Calculated properties

Task: estimate the GGA-PBEsol result for MgCdSn2O4 (space group P3m1).
Answer: density 5.610 g/cm³, mean distance to the nearest neighbour 2.145 Å, lattice constant a 3.435 Å, lattice constant c 12.69 Å and mean distance from the Sn site to its 4 nearest neighbours 2.322 Å

Task: estimate the GGA-PBEsol result for W3Ge2Si4 (space group Fmm2) (-1.2% uniaxial strain along [010]).
Answer: density of states within about 0.2 eV of the Fermi level 0.130 states/eV per atom, energy relative to the unstrained cell 2.954 meV/atom and uniaxial stress, positive in tension -5.651 GPa

Task: estimate the AM05 result for Au (gold) (space group Im-3m, #229).
Answer: volume 17.0 Å³ per atom
Experiment gives Au (Fm-3m) a volume of 16.96 Å³/atom (diffraction).

Q: What does GGA-PBEsol give for Pt<sub>5</sub>CoSi<sub>2</sub>Ge (space group Pm, #6) (biaxially strained by -1% in the (001) plane)?
A: The longest distance from Co to its first shell of neighbours is 2.343 Å and the strain normal to the (001) plane is 1.253 %.

Task: estimate the GW (G₀W₀@PBE) result for the strontium aluminum zirconium oxide SrAl<sub>2</sub>ZrO<sub>6</sub> (space group I-42m, #121) (pressurized to 10 GPa).
Answer: calculated smallest direct gap 4.510 eV

Task: estimate the PET-OMAD-S (machine-learned potential) result for ordered Sn<sub>0.5</sub>Ge<sub>0.5</sub>S (space group P4/mmm, #123).
Answer: lowest optical phonon at the zone centre (negative if imaginary) -139.6 cm⁻¹

Task: estimate the r²SCAN+rVV10 result for NbMo3S8 (space group Imm2) (+1% biaxial strain in the (001) plane, other dimensions held).
Answer: calculated band gap 0.00 eV

Q: What does PET-OMAD-S (machine-learned potential) give for HfNbSi4 (space group Amm2)?
A: The shear modulus (Hill average) is 87.67 GPa and the Young's modulus (Hill average) is 218.9 GPa.

Task: estimate the r²SCAN result for the scandium cadmium indium oxide ScCdInO<sub>4</sub> (space group R3m, #160).
Answer: volume 13.7 Å³ per atom

Task: estimate the r²SCAN result for K2NiF4-type calcium orthosilicate.
Answer: hole mass (harmonic mean over directions) 1.080 m_e

Q: What does GW (G₀W₀@PBE) give for MgO<sub>2</sub> (magnesium dioxide) (space group R-3m, #166)?
A: The calculated band gap is 5.34 eV.
When MgO2 (Pa-3) is measured, the optical gap is 4.41 eV (nanostructure, UV-Vis absorption).

Task: estimate the GGA-PBEsol result for calcite-type vanadium(III) borate (biaxially strained by -2.4% in the (0001) plane).
Answer: calculated band gap 0.00 eV

Q: What does GGA-PBE give for TaTiN2 (space group Imm2)?
A: The volume is 10.4 Å³ per atom.

Q: What does LDA give for the Ni-Cu-In-Bi compound Ni<sub>3</sub>Cu<sub>3</sub>InBi (space group Pm, #6)?
A: The calculated band gap is 0.00 eV.

Q: What does r²SCAN give for the thallium nickel gallium fluoride Tl<sub>2</sub>NiGaF<sub>7</sub> (space group Imma, #74)?
A: The net moment is 0.00 μB per atom.

Task: estimate the GGA-PBE result for ordered Hg<sub>0.5</sub>Zn<sub>0.5</sub>Se (space group R3m, #160) (biaxially strained by +0.8% in the (11-20) plane).
Answer: volume 27.2 Å³ per atom

Task: estimate the r²SCAN result for ordered Sn<sub>0.25</sub>Si<sub>0.25</sub>Ge<sub>0.5</sub> (space group P3m1, #156) (P3m1 configuration, 100% heteroatomic pairs) (remark: doubtful: it includes the strain energy of another functional's geometry).
Answer: energy relative to the P31m order 2.227 meV/atom

Q: What does rev-vdW-DF2 give for AlB<sub>4</sub>N<sub>5</sub> (space group Cm, #8)?
A: The shortest distance from Al to its first shell of neighbours is 1.726 Å and the longest distance from Al to its first shell of neighbours is 1.845 Å.

Q: What does PET-MAD-S 1.6 (machine-learned potential) give for cubic trivanadium silicide (biaxially strained by -0.5% in the (111) plane) (remark: without LO-TO splitting)?
A: The top optical phonon is 366 cm⁻¹.

Task: estimate the GGA-PBEsol result for Mg2TiGeO6 (space group R3) (+1.5% biaxial strain in the (0001) plane).
Answer: volume 10.2 Å³ per atom

Q: What does r²SCAN give for L12 PaIr<sub>3</sub> (biaxially strained by -2.4% in the (001) plane)?
A: The volume is 16.3 Å³ per atom.
In experiments on unstrained PaIr3 (Pm-3m), the volume is 16.57 Å³/atom (diffraction).

Q: What does PBE+U give for BaNiF<sub>4</sub> (barium nickel tetrafluoride) (space group Cmc2<sub>1</sub>, #36)?
A: The largest spin moment on one atom is 1.830 μB.
In the lab, it shows an ordered moment of 1.96 μB (for Ni, 4.2 K, powder neutron diffraction).

Q: What does PBEsol+D3(BJ) give for zincblende copper monochloride (space group F-43m, #216)?
A: The volume is 18.0 Å³ per atom.
In the lab, it shows a volume of 19.90 Å³/atom (diffraction).

Q: What does GGA-PBE give for BeCdSi<sub>2</sub>P<sub>4</sub> (space group I-4, #82)?
A: The hole mass (harmonic mean over directions) is 0.310 m_e, the shear modulus (Hill average) is 51.84 GPa, the Young's modulus (Hill average) is 128.8 GPa, the elastic constant C11 is 131.8 GPa and the elastic constant C12 is 56.06 GPa.

Task: estimate the MACE-MPA-0 (machine-learned potential) result for the lead copper sulfide PbCuS<sub>2</sub> (space group P4/mmm, #123).
Answer: bulk modulus 64 GPa

Q: What does r²SCAN give for K2ClBr (space group R-3m) (+1% biaxial strain in the (0001) plane, other dimensions held)?
A: The energy relative to the unstrained cell is 0.555 meV/atom and the mean in-plane stress, positive in tension is 0.374 GPa.

Task: estimate the GGA-PBEsol result for ZrMoN2 (space group P-3m1).
Answer: lattice constant a 2.936 Å, lattice constant c 5.808 Å, density 8.244 g/cm³ and mean distance to the nearest neighbour 2.206 Å

Task: estimate the WC result for the cadmium lanthanum tantalum nitride Cd<sub>2</sub>LaTaN<sub>4</sub> (space group I-4m2, #119) (same cell size and shape as Ca<sub>2</sub>LaTaN<sub>4</sub>).
Answer: calculated band gap 0.00 eV

Q: What does HSE give for Al<sub>3</sub>As<sub>2</sub>Sb (space group P3m1, #156) (biaxially strained by +0.5% in the (10-10) plane)?
A: The calculated smallest direct gap is 1.443 eV.

Q: What does PBE+D3(BJ) give for HfTiCl8 (space group P2) (remark: doubtful)?
A: The hole mass (harmonic mean over directions) is 1.941 m_e.

Task: estimate the SevenNet-0 (machine-learned potential) result for In4C3 (space group R-3m).
Answer: volume 16.7 Å³ per atom

Q: What does PBE+D3(BJ) give for MgAl<sub>2</sub>S<sub>2</sub>Se<sub>2</sub> (space group R-3m, #166) (biaxially strained by -0.8% in the (0001) plane)?
A: The strain normal to the (0001) plane is 0.413 %.